Calculated properties

With GGA-PBEsol, we obtain for monoclinic GeO12Si4Sn (space group C2) a conduction-band effective mass of 0.61 m_e.
Calculations on a sheet of Hf3S5Se with r²SCAN yield an ionisation energy of 6.57 eV.
Calculations on Fe substituting for W in 2H-WS2 (space group P63/mmc) (1 in 8) with MACE-MPA-0 (machine-learned potential) (remark: doubtful: it includes the strain energy of another functional's geometry) yield a substitution energy E_sub of 2.29 eV.
Calculations on an In-on-Mo substitution in trigonal MoN2W (space group P3m1) (sublattice concentration 1/9) with GGA-PBE (remark: doubtful: it includes the strain energy of another functional's geometry) yield a substitution energy E_sub of 1.87 eV.
Calculations on a neutral Si vacancy in tetragonal LaRu2Si2 (space group I4/mmm) (25-atom supercell, elemental reference states) with PET-OMat-S (machine-learned potential) yield a formation energy of 4.40 eV.
With HSE06@PBE, we obtain for a N-on-O substitution (site 1 of 6) in monoclinic Ga3InO6 (space group Cm) (N doping level: 5.56%) a calculated widest gap in the density of states around E_F of 2.861 eV, a calculated gap between the highest occupied and lowest unoccupied levels of 2.861 eV, a total spin moment m_s of the cell of 1 Bohr magnetons and a maximum atom-resolved spin moment of 0.299 Bohr magnetons. Measurements on (In0.25Ga0.75)2O3 (alloy) find a band gap of 4.55 eV (film).
With GGA-PBE, we obtain for the (1 0 0) face of orthorhombic BrCu3I2 (space group Imm2) (d_slab = 6.3 Å) an average nearest-neighbor distance of 2.461 Å, a distance between the top and bottom atomic planes of the slab of 4.977 Å and a smallest interatomic separation of 2.375 Å.
With r²SCAN, we obtain for the (1 1 0) face of half-Heusler FeSbV (d_slab = 10.1 Å) (remark: doubtful) an ionisation energy of 4.30 eV.
Calculations on a Zr-on-Ti substitution in C15 Co2Ti (sublattice concentration 1/8) with GGA-PBEsol yield a unit-cell edge length a of 6.580 Å, an average of the 16 shortest interatomic distances from the doping site of 2.801 Å and a volume change per atom of 1.548 %.
With GGA-PBE, we obtain for tetragonal Ba3O5Si (space group I4/mcm) a volume of 17.6 Å³ per atom. When Ba3O5Si (I4/mcm) is measured, the volume is 16.62 Å³/atom (diffraction).
With DFT-LDA, we obtain for a sheet of HfSnS2Se2 (space group Pm) (1 layer) (remark: doubtful: it includes the strain energy of another functional's geometry) a ΔH_f of -0.90 eV atom⁻¹.
With rSCAN, we obtain for CaF2 (space group Fm-3m) a calculated widest gap in the density of states around E_F of 8.030 eV and a calculated gap between the highest occupied and lowest unoccupied levels of 8.030 eV. As measured, it has a band gap of 12.2 eV.